Computed values

1. CaAgGaSe₂S [P1, No. 1]: DFT (LDA) calculated band gap 0.98 eV
2. rock-salt CaO [Fm-3m], at 12 GPa: MACE-MPA-0+D3(BJ) (machine-learned potential) volume 12.6 Å³/atom [expt.: CaO (Fm-3m) at ambient pressure: volume 13.92 Å³/atom (298 K, diffraction)]
3. La2InSi2 [Immm]: DFT-HSE06 (remark: doubtful: it includes the strain energy of another functional's geometry) formation energy -0.73 eV/atom
4. CsRb₃K₂As₂ [P3m1, No. 156]: r2SCAN+D3(BJ) calculated smallest direct gap 0.469 eV
5. ScMnAsO [P4/nmm], -0.5% biaxial strain in the (001) plane: DFT-HSE06 magnetic moment 1.18 μB/atom
6. HgZnSTe [I212121], +1.5% uniaxial strain along [001], other dimensions held: DD-r2SCANH calculated band gap 1.18 eV
7. KLu₂NbO₆ [R3, No. 146]: HSE03+SOC calculated band gap 5.03 eV
8. ordered Sc₀.₅Ga₀.₅N [R-3m, No. 166], at 7.5 GPa: M05-2X calculated band gap 5.57 eV
9. CuIn₂ [P4/nmm, No. 129]: DFT-PBEsol (remark: doubtful) density of states within about 0.2 eV of the Fermi level 0.368 states/eV per atom
10. La₄S₄TeSe [C2/m, No. 12]: DFT-PBEsol electron effective mass 0.70 m_e
11. Sn₄PbSeTe₄ [Cm, No. 8]: optB88-vdW (remark: doubtful: the gap is so narrow that the bands may be inverted) hole mass (harmonic mean over directions) 0.086 m_e
12. PtS2 [P63mc]: rev-vdW-DF2 volume 19.2 Å³/atom [expt.: PtS2 (P-3m1): volume 18.26 Å³/atom (diffraction)]
13. TaVFe₄Ga₂ [I4/mmm, No. 139]: DFT-PBEsol formation energy -0.28 eV/atom
14. La₂C₂N₄ClF [Pm, No. 6]: PET-MAD-S 1.6 (machine-learned potential) formation energy -1.68 eV/atom
15. ZrNi₂ [Fd-3m, No. 227]: DFT-HSE06 calculated band gap 0.00 eV
16. Ta₂V₂CN₃ [Pmm2, No. 25]: DFT-PBEsol (remark: without LO-TO splitting) highest zone-center phonon 661 cm-1